First-principles data

Compound; Space group; System; Theory; Remark; Result; expt.
BaIr2P2; I4/mmm; -; DFT-r2SCAN; -; "share of sunlight that a flat surface absorbs 56 %; plasmonic quality −ε1/ε2 at 633 nm 0.00; reflectance at 633 nm 38 %; transmittance of daylight through a film 10 nm thick 40 %; contrast of the reflectance between polarisations at 633 nm 2 points; ratio of the second-greatest to the greatest of the three principal plasma energies 1"; -
ScH₂I; No. 36; -; r²SCAN+rVV10; -; energy of formation -0.82 eV per atom; -
PbICl; Pnma; -; DFT-r2SCAN; -; volume 32.6 Å³ per atom; -
Na₅As₂H; No. 99; gap: own, wavelength: 589, thickness: 500; DFT-PBEsol; -; "computed height of the onset of absorption above the band gap 0.07 eV; computed Kane energy of the transition across the least direct gap 3.48 eV; refractive index at 589 nm 3.50; birefringence at 589 nm 0.026"; -
CoCuBe2; P4/mmm; -; isotropic Eliashberg theory in r²SCAN; -; superconducting temperature by isotropic Eliashberg theory in r2SCAN 0.0 K; -
CsRu₄P₂; No. 65; -; DFT-PBE; -; "density 7.09 g/cm³; energy above competing phases 177 meV/atom; cohesive energy 5.24 eV/atom; states at Fermi level 0.56 per eV per atom"; -
RhPdBe₂; No. 225; -; DFT-r2SCAN; -; energy of formation -0.65 eV per atom; -
Y₂Rh₃Ga; No. 166; -; r²SCAN+rVV10; -; volume 17.5 Å³ per atom; -
K₂ZnO₂; No. 72; -; r²SCAN+rVV10; -; "density 3.56 g/cm³; energy above competing phases -19 meV/atom; cohesive energy 3.37 eV/atom"; density 3.45 g/cm³ (single crystal, X-ray density)
PdGeS3; C2/m; -; r²SCAN+rVV10; -; "hole mass in the heaviest direction 1.59 mₑ; holes' distance to the next band at their edge 0.22 eV; electrons' least distance to the next band, among the states near their edge 0.19 eV; holes' least distance to the next band, among the states near their edge 0.11 eV; distance from the electrons' edge to the other spin's 0.00 eV; distance from the holes' edge to the other spin's 0.00 eV"; -
B₂O₃ (boric oxide); No. 169; -; DFT-r2SCAN; -; volume 7.2 Å³ per atom; B2O3 (P3121): volume 9.05 Å³/atom (diffraction)
Sr₂UN₃Cl; No. 187; -; DFT-HSE06; -; computed least direct gap 2.06 eV; -
YFeNiPt₃; No. 187; -; DFT-r2SCAN; -; net moment 0.67 μB per atom; -
Lu₃Si₃B₂H; No. 189; -; DFT-r2SCAN; -; "phonon-limited resistivity at 300 K along the best direction in r2SCAN 34.33 μΩ cm; ratio of the highest to the lowest resistivity by direction in r2SCAN 1.1; phonon-limited resistivity at 77 K by Ziman's formula in r2SCAN 3.93 μΩ cm; rise of the phonon-limited resistivity with temperature at 300 K 0.42 % per K; Drude lifetime of the electrons at 300 K in r2SCAN 9.7 fs; plasma energy in r2SCAN 3.72 eV"; -
ZrTe; P4/nmm; -; r²SCAN+rVV10; -; volume 25.3 Å³ per atom; ZrTe (P-6m2): volume 23.63 Å³/atom (diffraction)
CaPtGe; No. 109; -; DFT-r2SCAN; -; volume 21.9 Å³ per atom; CaPtGe (Pnma): volume 19.59 Å³/atom (diffraction)
Sr₂La₂N₃H; No. 166; -; DFT-HSE06; -; volume 19.1 Å³ per atom; -
LuNb2AlC2; P63/mmc; -; DFT-r2SCAN; -; "share of sunlight that a flat surface absorbs 48 %; plasmonic quality −ε1/ε2 at 633 nm 0.00; reflectance at 633 nm 53 %; contrast of the reflectance between polarisations at 633 nm 3 points; ratio of the second-greatest to the greatest of the three principal plasma energies 1"; -
Rb₃UTaO₇; No. 63; -; DFT-HSE06; -; computed band gap 3.71 eV; -
Ba2TiSi2O8; P4bm; -; DFT-r2SCAN; without LO-TO splitting; top optical phonon 1037 cm⁻¹; -
In₂Al₂Si₃O₁₀; No. 43; -; DFT-r2SCAN; -; volume 16.6 Å³ per atom; -
LiAlAs2O7; C2; -; DFT-HSE06; -; volume 10.8 Å³ per atom; -
Hg₃In₂Se₆; No. 146; -; DFT-HSE06; -; "computed least direct gap 0.95 eV; computed band gap with spin-orbit coupling 0.81 eV"; -
Li4CuCl5; I4/mmm; -; r²SCAN+rVV10; -; computed band gap 1.97 eV; -
Li2BaMg2Si2; R-3m; -; r²SCAN+rVV10; -; energy of formation -0.37 eV per atom; -
CaIr₂Ge₂; No. 139; -; DFT-r2SCAN; -; energy of formation -0.74 eV per atom; -
Au2TlBi; Amm2; -; DFT-r2SCAN; -; "density 13.93 g/cm³; cohesive energy 2.83 eV/atom; states at Fermi level 0.389 per eV per atom"; -
NaGeNSe; Pca21; -; r²SCAN+rVV10 with independent particles and HSE06's gap, at 589 nm; -; "birefringence at 589 nm, if that lies below the direct gap 0.296; refractive index at 589 nm, if that lies below the direct gap 2.28"; -
hexagonal LaBr3; P63/m; -; r²SCAN+rVV10; -; "density 5.07 g/cm³; energy above competing phases -266 meV/atom; cohesive energy 4.45 eV/atom"; density 5.07 g/cm³ (given as specific gravity), cohesive energy 4.32 eV per atom (heats of formation)
Sr₃Al₂Ge₂; No. 71; -; DFT-r2SCAN; -; "phonon-limited resistivity at 300 K along the best direction 38.72 μΩ cm; ratio of the highest to the lowest resistivity by direction 16.54; phonon-limited resistivity at 77 K by Ziman's formula in r2SCAN 10.19 μΩ cm; rise of the phonon-limited resistivity with temperature at 300 K in r2SCAN 0.363 % per K; Drude lifetime of the electrons at 300 K in r2SCAN 14.0 fs; plasma energy in r2SCAN 2.33 eV"; -
CrMn₂P₁₂; No. 15; -; DFT-r2SCAN; -; static permittivity 29.6; -
Cr2Ti2CN3; R-3m; -; DFT-r2SCAN; -; "largest atomic moment 2.35 μB; magnetisation 0.00 T; size of the spin polarisation at Fermi level 0.0 %; lead of parallel spins over the best other order -107 meV per magnetic atom"; -